With DFT-HSE06, we obtain for orthorhombic AuCs<sub>2</sub>Sb in No. 63 a V/N of 43 A^3/atom. Calculations on hexagonal LiF (lithium fluoride) in No. 194 with DFT-HSE06 yield a V/N of 8 A^3/atom. Experimentally, LiF (Fm-3m) has a volume of 8.17 Å³/atom (diffraction). With DFT-r2SCAN, we obtain for tetragonal CuOs<sub>2</sub>VTi<sub>4</sub> in No. 123 (nonmagnetic calculation) a V/N of 15 A^3/atom. With DFT-PBE, we obtain for orthorhombic W<sub>3</sub>BP<sub>2</sub> in No. 43 a V/N of 14 A^3/atom. Calculations on orthorhombic Eu<sub>2</sub>OHF<sub>3</sub> in No. 31 with DFT-r2SCAN yield a V/N of 13 A^3/atom. With DFT-r2SCAN, we obtain for orthorhombic HfZnN<sub>2</sub> in No. 26 a V/N of 13 A^3/atom. Calculations on paraelectric antimony sulfoiodide in No. 62 with rev-vdW-DF2 yield a V/N of 30 A^3/atom. Measurements on it find a volume of 29.73 Å³/atom (diffraction). With DFT-HSE06, we obtain for rhombohedral Ba<sub>2</sub>NCl in No. 166 a V/N of 28 A^3/atom. Calculations on cubic Zn<sub>2</sub>AgCu in No. 225 with DFT-r2SCAN yield a V/N of 14 A^3/atom. With DFT-PBE, we obtain for orthorhombic AlO(OH) (aluminum oxyhydroxide) in No. 24 a V/N of 14 A^3/atom. In experiments on AlO(OH) (Pnma), the volume is 7.38 Å³/atom (diffraction). With r2SCAN+rVV10, we obtain for Cs2TlBiSb2 in Cm a V/N of 40 A^3/atom. Calculations on Cr2O(PO4) in C2/c with r2SCAN+U yield a V/N of 11 A^3/atom. With r2SCAN+rVV10, we obtain for orthorhombic ThGeS<sub>3</sub> in No. 62 a V/N of 26 A^3/atom. With DFT-r2SCAN, we obtain for BaRu4Sb12 in Im-3 a V/N of 24 A^3/atom. With r2SCAN+D4, we obtain for orthorhombic HgAgOI in No. 24 a V/N of 25 A^3/atom. With r2SCAN+D4, we obtain for rhombohedral Ga<sub>3</sub>SiCl<sub>6</sub> in No. 146 a V/N of 29 A^3/atom. Calculations on CaMgSiO4 in C2/c with DFT-r2SCAN yield a V/N of 11 A^3/atom. As measured, CaMgSiO4 (Pnma) has a volume of 12.20 Å³/atom (diffraction). With DFT-r2SCAN, we obtain for monoclinic Li<sub>4</sub>Sb<sub>2</sub>S<sub>7</sub> in No. 5 a V/N of 24 A^3/atom. With DFT-HSE06, we obtain for orthorhombic CdBa<sub>2</sub>P<sub>2</sub> in No. 36 a V/N of 31 A^3/atom. Calculations on rhombohedral AgAsSe<sub>2</sub> in No. 160 with r2SCAN+rVV10 yield a V/N of 23 A^3/atom. In the lab, AgAsSe2 (R-3m) shows a volume of 22.54 Å³/atom (diffraction). With r2SCAN+rVV10, we obtain for rhombohedral ReAg<sub>2</sub>Br<sub>6</sub> in No. 148 a V/N of 27 A^3/atom. With DFT-r2SCAN, we obtain for MoAl6 in Cmcm a V/N of 17 A^3/atom. With DFT-r2SCAN, we obtain for IrAsP in P21/c a V/N of 16 A^3/atom. Calculations on orthorhombic SnPtBa in No. 62 with DFT-r2SCAN yield a V/N of 26 A^3/atom. With r2SCAN+D4, we obtain for hexagonal ordered GeTe<sub>0.5</sub>Se<sub>0.5</sub> in No. 186 a V/N of 26 A^3/atom. Calculations on cubic ReHfNaH<sub>6</sub> in No. 216 with DFT-r2SCAN yield a V/N of 8 A^3/atom. Calculations on triclinic C<sub>4</sub>H<sub>10</sub>TeS<sub>2</sub>Br<sub>4</sub> in No. 1 with r2SCAN+D4 yield a V/N of 16 A^3/atom. As measured, C4H10TeS2Br4 (P1) has a volume of 15.81 Å³/atom (120 K, diffraction). Calculations on zinc-blende ZnS in F-43m with DFT-PBEsol yield a V/N of 19 A^3/atom. Experimentally, it has a volume of 19.09 Å³/atom (diffraction). Calculations on monoclinic ordered YSe<sub>1.5</sub>S<sub>0.5</sub> in No. 7 with DFT-r2SCAN yield a V/N of 23 A^3/atom. With DFT-PBE, we obtain for monoclinic BP<sub>3</sub>N<sub>6</sub> in No. 9 (nonmagnetic calculation) a V/N of 10 A^3/atom. With r2SCAN+rVV10, we obtain for LiBeBN2 in Cmme a V/N of 10 A^3/atom. With DFT-r2SCAN, we obtain for trigonal ZrCrS<sub>2</sub> in No. 164 a V/N of 17 A^3/atom.